{"compound": "chalcopyrite-type ZGP", "method": "HSE06+D3", "high-frequency relative permittivity": 9.53, "measured": "electronic permittivity 10.07 (chalcopyrite)"}
{"compound": "NaBaP3O9", "space_group": "#19", "method": "LDA", "calculated smallest valence-to-conduction band separation at the same k-point [eV]": 5.65}
{"compound": "GdPt", "space_group": "#62", "method": "r2SCAN+rVV10", "magnetization M [μ_B/atom]": 3.6, "measured": "saturation moment per atom 3.35 μB (polycrystal, 4.2 K, spontaneous magnetization)"}
{"compound": "δ-caesium lead iodide", "space_group": "#62", "method": "revPBE", "calculated smallest valence-to-conduction band separation at the same k-point [eV]": 2.69}
{"compound": "CaCl2-type calcium dibromide", "method": "PET-MAD (a learned potential that was trained on r2SCAN), at its own relaxed structure and not DFT's", "ΔHf [eV/atom]": -2.3, "measured": "formation enthalpy -161.3 kcal/mol"}
{"compound": "rock-salt ScN", "space_group": "Fm-3m", "method": "BEEF-vdW", "calculated smallest valence-to-conduction band separation at the same k-point [eV]": 1.00, "measured": "smallest direct gap 2.1 eV (rock-salt)"}
{"compound": "α-manganese sulphate", "method": "SCAN", "calculated smallest valence-to-conduction band separation at the same k-point [eV]": 3.70}
{"compound": "hcp Hf", "space_group": "P63/mmc", "method": "HSE06+D3", "Debye temperature θD [K]": 280, "measured": "Debye temperature 254 K"}